At the r2SCAN level, ordered Sn0.8Si0.2 (#10) shows a magnetic moment of 0.00 μB per atom.
According to r2SCAN, iron nickel silicide (FeNi2Si3) (#62) has a magnetic moment of 0.00 μB per atom.
At the r2SCAN level, Ga2SiO5 (#150) shows a mean atomic volume of 11.7 Å^3/atom.
As measured, Ga2Se3 (Cc) has a volume of 24.56 Å³/atom (diffraction). According to r²SCAN+rVV10, gallium(III) selenide (Ga2Se3) (#156) has a mean atomic volume of 23.4 Å^3/atom.
According to r²SCAN+U+rVV10, bismuth cobalt gallium oxide (BiCoGaO6) (#4) (remark: the magnetic order is undecided) has a maximum local magnetic moment of 0.58 μ_B and a saturation magnetic polarisation J_s of 0.05 T.
According to r2SCAN, calcium copper antimonide (CaCuSb) (#194) has a −ΔE_rxn for N2 uptake of 0.00 eV per molecule and a N2 mass uptake (step 1) of 0.0 %.
At the r²SCAN+U+rVV10 level, tantalum vanadium oxide (Ta2VO7) (#62) (remark: the magnetic order is undecided) shows a magnetic moment of 0.10 μB per atom.
At the r2SCAN level, Ba2CaMnSe4 (Pnma) shows a crystal density of 4.78 g/cm³, a formation energy with respect to competing phases of 49 meV per atom and an energy of cohesion of 4.42 eV per atom.